Calculated properties

- Sn6As7P (C2): HSE06 calculated Eg^dir 1.22 eV
- AgAlSi2As2P2 (P-4): HSE06 calculated Eg^dir 1.65 eV, calculated Eg (with SOC) 1.59 eV
- CdHgAsBr (#51): HSE06 calculated Eg^dir 2.03 eV
- ZrTi3O8 (P2/c): HSEsol calculated Eg^dir 4.74 eV, calculated Eg (with SOC) 4.66 eV, ρ_calc 4.95 g/cc, energy above the lowest-energy combination of other phases 8 meV/atom
- HfW2O8 (C2/c): HSE06 calculated Eg^dir 4.85 eV, ρ_calc 7.71 g/cc, energy above the lowest-energy combination of other phases 28 meV/atom
- MoBi2O6 (#41): HSE06 calculated Eg^dir 3.51 eV, calculated Eg (with SOC) 3.47 eV, ρ_calc 7.85 g/cc, energy above the lowest-energy combination of other phases -4 meV/atom [measured: MoBi2O6 (Pca21): optical gap 2.66 eV (powder, diffuse reflectance Tauc plot); MoBi2O6 (γ, koechlinite, Pca21): density 8.26 g/cm³ (pycnometry)]
- GaTlO2 (#5): HSE06 calculated Eg^dir 3.30 eV
- AlAgSi2As4 (#82): HSE06 calculated Eg^dir 1.45 eV, calculated Eg (with SOC) 1.36 eV
- AlAsTe3 (R3m): HSEsol calculated Eg^dir 1.22 eV, calculated Eg (with SOC) 0.21 eV, ρ_calc 5.96 g/cc, energy above the lowest-energy combination of other phases 40 meV/atom
- Mn7Co3O11 (#1): r²SCAN+U calculated Eg^dir 1.05 eV
- BaCsP (#60): HSE06 calculated Eg^dir 1.93 eV, calculated Eg (with SOC) 1.94 eV
- Lu2SnS5 (Imm2): HSE06 calculated Eg^dir 2.58 eV
- TiLaSbO6 (#149): r2SCAN calculated Eg^dir 3.59 eV
- CuAuWTe4 (Ama2): HSE06 calculated Eg^dir 0.99 eV
- ScMg2KSe2S2 (#164): r2SCAN calculated Eg^dir 2.45 eV
- In2GeSiSe2 (R3m): HSE06+D3 calculated Eg^dir 1.14 eV, ρ_calc 5.27 g/cc
- wurtzite magnesium sulfide: HSE06 calculated Eg^dir 4.57 eV
- tetragonal scheelite BiVO4 (I41/a): HSE06 calculated Eg^dir 3.35 eV
- Bi2Sb2C3H6Te5Cl2 (#1): HSE06 calculated Eg^dir 0.93 eV
- strontium orthostannate (#138): HSE06 calculated Eg^dir 4.56 eV, calculated Eg (with SOC) 4.57 eV [measured: Sr2SnO4 (Cmce): optical gap 4.6 eV (roughly, at an unstated temperature, by optical absorption)]
- GaCsP2 (#4): HSE06 calculated Eg^dir 2.70 eV
- In2CuPSe2 (#119): HSE06 calculated Eg^dir 0.78 eV
- V2FeO6 (#15): r²SCANh calculated Eg^dir 1.00 eV, ρ_calc 3.42 g/cc, energy above the lowest-energy combination of other phases 56 meV/atom
- Al4Na4Ge12Si7 (#218): r2SCAN calculated Eg^dir 0.52 eV
- barium zirconate (#140): HSE06 calculated Eg^dir 4.73 eV, ρ_calc 6.23 g/cc, energy above the lowest-energy combination of other phases -48 meV/atom [measured: BaZrO3 (cubic perovskite, Pm-3m): smallest direct gap 5.3 eV (Gamma-Gamma); BaZrO3 (cubic, Pm-3m): density 6.26 g/cm³ (theoretical (X-ray) density)]
- Ca2TlSbO6 (#14): HSE06 calculated Eg^dir 2.79 eV
- Hf3SiO8 (#215): r2SCAN calculated Eg^dir 4.85 eV
- yttrium metaborate (#146): HSE06 calculated Eg^dir 6.91 eV, calculated Eg (with SOC) 6.79 eV, ρ_calc 4.48 g/cc, energy above the lowest-energy combination of other phases 76 meV/atom
- Lu2O3 (Immm): PBE0 calculated Eg^dir 4.83 eV, ρ_calc 8.27 g/cc [measured: Lu2O3 (Ia-3): band gap 5.5 eV (optical edge), density 9.42 g/cm³ (theoretical density)]
- calcium silicon nitride (#122): HSE06 calculated Eg^dir 5.58 eV [measured: CaSiN2 (orthorhombic, Pbca): optical gap 4.16 eV (powder, diffuse reflection spectrum)]
- pyrochlore gadolinium zirconate: HSE06 calculated Eg^dir 4.71 eV
- YMnNbO6 (Cm): HSE06 calculated Eg^dir 2.70 eV, calculated Eg (with SOC) 2.70 eV